Benchmark for Ba2Mn(PO4)2 (P21/c)

### Volume
| source | value | notes |
|---|---|---|
| r2SCAN+U | 15.02 Å³/atom | calculated |
| experiment | 14.89 Å³/atom | diffraction |